{"compound": "intermetallic Sc₂RuZn₃", "space_group": "P6₃/mmc, No. 194", "method": "r2SCAN meta-GGA", "bulk modulus B [GPa]": 116}
{"compound": "bridgmanite (MgSiO₃)", "space_group": "Pnma, No. 62", "method": "r2SCAN meta-GGA", "magnetic moment per atom [μ_B/atom]": 0.00}
{"compound": "pyrochlore Nd₂Sn₂O₇", "method": "r²SCANh", "ρ_calc [g/cm^3]": 7.14, "formation energy ΔE_cp relative to the most competing phases [meV atom⁻¹]": -124}
{"compound": "magnesium rhodium arsenide (MgRh₆As₄)", "space_group": "P6̄m2, No. 187", "method": "r2SCAN meta-GGA", "cell volume per atom [A^3/atom]": 15.2, "expt.": "volume = 15.03 Å³/atom (diffraction)"}
{"compound": "hexagonal La₂O₃", "method": "r2SCAN meta-GGA", "shear modulus μ [GPa]": 43, "modulus of elasticity in tension [GPa]": 115}
{"compound": "intermetallic Sc₂Zn₃", "space_group": "I4/mmm, No. 139", "method": "r2SCAN meta-GGA", "largest local moment [μ_B]": 0.16, "saturation magnetization [T]": 0.00, "absolute value of the spin polarization at E_F [%]": 0.00, "energetic preference for ferromagnetism over the lowest-lying alternative ordering [meV per magnetic atom]": -5}
{"compound": "intermetallic Ba₄InBi₄", "space_group": "P4̄3n, No. 218", "method": "r2SCAN meta-GGA", "ρ_calc [g/cm^3]": 6.35, "formation energy ΔE_cp relative to the most competing phases [meV atom⁻¹]": 34, "cohesive energy of the solid [eV per atom]": 3.17, "DOS at the Fermi level [per eV per atom]": 0.62}
{"compound": "HfTa3C4", "space_group": "R-3m", "method": "r2SCAN meta-GGA", "cell volume per atom [A^3/atom]": 11.4}